Simulation summary

Within DFT-PBEsol, ordered In₀.₂₅Ga₀.₇₅As₀.₂₅P₀.₂₅Sb₀.₅ (010) in Cm (10.5 Å thick film) is found to have an average nearest-neighbor distance of 2.467 Å, a distance between the top and bottom atomic planes of the slab of 9.190 Å and a minimum distance between any two atoms of 2.331 Å.
Ti₂CN (110) in P4/mmm (8.6 Å thick film) was studied in DFT-PBE, where its mean density of states in a window of roughly ±0.2 eV centred on EF equals 0.269 states/eV per atom.
indium monotelluride-II (001) (12.6 Å thick film) was studied in PET-OMAD-S (machine-learned potential), where its surface energy equals 0.19 J/m2.
In the lab, BN (hexagonal (layered), P63/mmc) shows a smallest direct gap of 6.42 eV (film, 300 K, photocurrent excitation spectroscopy). Within vdW-DF-cx, a two-dimensional structure of boron nitride in P6̄m2 (1 layer thick) is found to have a calculated minimum direct band gap of 4.701 eV.
Within vdW-DF2, Li8PNH2 in I-4 is found to have a CBM effective mass of 0.49 m_0.
Within DFT-PBEsol, bismuth phosphate (001) in Cmcm (14.4 Å thick film) is found to have an ionization energy of 7.27 eV.
Within PBE+D3(BJ), a two-dimensional structure of ordered Ga₀.₅Al₀.₅Te in P3m1 (1 layer thick) is found to have an average nearest-neighbor distance of 2.584 Å, a z_max − z_min of the atomic positions of 5.071 Å and an a of 4.064 Å.
Within DFT-PBEsol, ordered InAs₀.₅Sb₀.₅ (112̄0) in R3m (8.9 Å thick film) is found to have a surface energy of 0.43 J/m2.
Within DFT-PBEsol, CdZn₂S₂Se (112̄0) in P3m1 (3.9 Å thick film) is found to have an ionization energy of 5.99 eV.
A two-dimensional structure of ordered Hf₀.₇₅Zr₀.₂₅Se₂ in C2/m (1 layer thick) was studied in r2SCAN+D3(BJ), where its ionization energy equals 5.92 eV.
A two-dimensional structure of ordered GaSe₀.₅S₀.₅ in C2/m (1 layer thick) was studied in r2SCAN+rVV10, where its EA equals 3.54 eV.
LiCaZr2Pt12 in I4/mmm was studied in DFT-PBE, where its average volume per atom equals 16.2 Å3/atom.
Within AM05, LaAl₆ in P4/nbm is found to have a mean density of states in a window of roughly ±0.4 eV centred on EF of 0.280 states/eV per atom.
In experiments on GaN (P63mc), the volume is 11.52 Å³/atom (diffraction). gallium nitride was studied in PET-MAD-S 1.6+D3(BJ) (machine-learned potential), where its average volume per atom equals 11.3 Å3/atom.
The point defect Al_Zn (site 2 of 2) in Zn₃P₂S₈ in P4̄n2 (substitution level 1/6) was studied in RPBE+D3 (remark: doubtful: it includes the strain energy of another functional's geometry), where its substitutional energy equals 0.75 eV.
Within AM05, the point defect Vac_Al× in AlScInN₃ in P3m1 (24-atom supercell, elemental reference states) (remark: doubtful: it includes the strain energy of another functional's geometry) is found to have a defect formation enthalpy ΔHf of 7.45 eV.